Simulation summary

We ran r2SCAN on Y$_{6}$O$_{8}$Cl (P1, #1) (far pair) and found that its pair interaction energy (negative = attractive) is 0.596 eV.

In experiments on ZrTiO4 (alloy, Pbcn), the formation enthalpy is -2024 kJ/mol (298.15 K, oxide-melt solution calorimetry). When ZrTiO4 (Pmmm) is calculated with SevenNet-0 (machine-learned potential), the ΔE$_{f}$ is -3.14 eV per atom.